Computed values

crystal & symmetry & case & theory & remark & result & observed \\
\hline
ordered Mg$_{0.25}$Zn$_{0.75}$O & Cm & +1.2% (100) biaxial strain & DFT (PBEsol) & - & V/N 11.9 Å^3/atom & - \\
CuAsPCl & P3m1 & - & PBE+D3(BJ) & - & formation energy -0.16 eV per atom & - \\
VGeO$_4$ & I4$_1$md & - & DFT (PBEsol) & - & V/N 9.6 Å^3/atom & - \\
CoBrCl & - & 2D form, +0.5% in-plane biaxial strain & HSEsol & - & largest local magnetic moment (spin contribution) 2.642 μB & - \\
NbCrGe & P$\bar{6}$2m & uniaxial strain ε = +4.5% along [0001] & TPSS & doubtful & near-Fermi-level density of states (DOS, window half-width ≈ 0.2 eV) 0.622 states/eV per atom & - \\
YGaAl$_2$N$_4$ & P$\bar{4}$2m & +1.8% shear deformation between [110] and [001] & TPSS & - & hole effective mass (harmonic mean over directions) 1.545 m_e & - \\
RuCo2Cu & Cm & -1.5% biaxial strain in the (100) plane & DFT (PBE) & - & cell length a 8.680 Å; unit-cell edge length b 2.511 Å; unit-cell parameter c 4.401 Å; volumetric mass density 9.957 g/cm3; average nearest-neighbor distance 2.497 Å; shortest Cu–X distance (X in the first shell) 2.505 Å & - \\
Sn6SiO8 & P63mc & -2.4% biaxial strain in the (0001) plane & DFT (PBEsol) & doubtful & hole effective mass (harmonic mean over directions) 1.038 m_e & - \\
ordered Cd$_{0.5}$Hg$_{0.5}$S$_{0.5}$Te$_{0.5}$ & R3m & - & PET-OMAD-S (machine-learned potential) & - & V/N 29.6 Å^3/atom & - \\
ordered NaBr$_{0.75}$Cl$_{0.25}$ & Pm$\bar{3}$m & - & MS2 & - & calculated minimum direct energy gap 4.967 eV & - \\
Li$_{13}$Sn$_5$ & P$\bar{3}$m1 & uniaxial strain ε = +1.6% along [1$\bar{1}$00] & r2SCAN meta-GGA & - & V/N 18.2 Å^3/atom & unstrained Li13Sn5 (P-3m1): volume = 18.20 Å³/atom (diffraction) \\
AuCu$_2$In & F$\bar{4}$3m & - & rVV10 & - & calculated E$_g$ 0.00 eV & - \\